Computed values

With PET-MAD-S 1.6+D3(BJ) (machine-learned potential), we obtain for Mg1 O2 Zn1 [#156] a total energy with respect to the Cmmm (form 1) structure of -37.65 meV per atom.
With optB88-vdW, we obtain for titanium dichloride [#164] (under 1.5 GPa) a density of electronic states g(E) within roughly 0.2 eV on either side of the Fermi level of 0.669 states/eV per atom.
Calculations on Mo1 S2 Se2 Sn1 [#156] (+0.75% biaxial strain parallel to (0001)) with r2SCAN+rVV10 yield a density of electronic states g(E) within roughly 0.4 eV on either side of the Fermi level of 0.167 states/eV per atom, an E(ε) − E(0) of 1.373 meV per atom and a mean in-plane stress σ∥ (positive = tensile) of 1.342 GPa.
With DFT (PBEsol), we obtain for PdTe2 [P-3m1] (at 1.5 GPa) (remark: without LO-TO splitting) a highest-frequency Γ mode without LO–TO splitting of 188 cm-1.
Calculations on Co2 Ni1 Pt1 [#12] (+1.2% biaxial strain parallel to (001)) with SCAN yield a density of electronic states g(E) within roughly 0.2 eV on either side of the Fermi level of 0.820 states/eV per atom, an average band velocity magnitude at EF of 3.700 10⁵ m/s, a spin polarisation near the Fermi level of -59.35 % and a maximum atom-resolved spin moment of 2.023 μ_B.
Calculations on Cu1 S1 Sc1 Te1 [#25] with rSCAN yield an E_form of -1.11 eV/atom.
Calculations on Al2 As1 Sb1 [#160] (+0.75% biaxial strain parallel to (0001)) with DFT-LDA yield an E(ε) − E(0) of 1.128 meV per atom and a mean in-plane stress σ∥ (positive = tensile) of 0.984 GPa.
Calculations on cesium manganese trichloride [#166] (under uniaxial strain of +3% in the [1-100] direction, other dimensions fixed) with DFT (PBEsol) (remark: not the ground state) yield a theoretical VBM–CBM gap of 1.08 eV.
Calculations on Pt2 S1 Se3 [#10] with DFT-LDA (remark: doubtful: it includes the strain energy of another functional's geometry) yield a ΔE relative to the P21/m configuration of 0.836 meV per atom.
Calculations on B4 N5 Sc1 [#160] with HSEsol yield a theoretical VBM–CBM gap of 2.36 eV.
Calculations on 2-manganese tetraphosphide with PET-OMat-S (machine-learned potential) yield an E_form of -0.41 eV/atom.
As measured, TiNiSi (Pnma) has a volume of 13.19 Å³/atom (diffraction). With WC, we obtain for orthorhombic TiNiSi [Pnma] a V/N of 12.9 Å3/atom.
With DFT (PBE), we obtain for a sheet of MgO a theoretical VBM–CBM gap of 2.94 eV.
Calculations on In3Al3N5P [P3m1] with DFT (PBEsol) yield a V/N of 14.4 Å3/atom.
Calculations on a sheet of iodine with DFT (PBEsol) yield a theoretical VBM–CBM gap of 0.00 eV.
With r2SCAN meta-GGA, we obtain for Mg2 N4 Si1 Sn1 [#5] a minimum first-shell distance around Mg of 2.056 angstrom and a distance from Mg to its farthest first-shell neighbor of 2.120 angstrom.
Calculations on Al1 Eu2 Si1 [#15] with PBE+U yield a maximum atom-resolved spin moment of 6.740 μ_B.
With rev-vdW-DF2, we obtain for Hf1 O6 Pb2 Ti1 [#99] a hole effective mass mh* harmonically averaged over directions of 0.558 mₑ.
With DFT-LDA, we obtain for Al4 Au4 Ba1 Zr1 [#99] (remark: doubtful: it includes the strain energy of another functional's geometry) an E_form of -0.56 eV/atom.
With PET-MAD-S 1.6 (machine-learned potential), we obtain for Cd8 S3 Se5 [#12] a shear modulus (VRH average) of 32.24 GPa, a Young's modulus (Voigt–Reuss–Hill average) of 83.90 GPa, a Poisson's ratio (Voigt–Reuss–Hill average) of 0.301, a longitudinal acoustic velocity (polycrystalline average) of 4.144 km/s, an isotropic aggregate VS of 2.211 km/s and a Debye temperature derived from elastic moduli of 262.9 K.
With DFT-LDA, we obtain for Ge1 Si1 Ti1 [#12] (+2.4% biaxial strain parallel to (001)) a V/N of 15.0 Å3/atom.
In the lab, unstrained Ni3Pb2S2 (R-3m) shows a volume of 17.51 Å³/atom (diffraction). With r2SCAN meta-GGA, we obtain for shandite (Ni3Pb2S2) (-1% biaxial strain parallel to (0001)) a V/N of 17.6 Å3/atom.
With DFT (PBEsol), we obtain for HfZr3O8 [P-42m] (-1% biaxial strain in the (110) plane) an εs of 50.6.
With r2SCAN meta-GGA, we obtain for N7 Nb4 Ta3 [#12] (remark: doubtful: it includes the strain energy of another functional's geometry) an E_form of -1.11 eV/atom.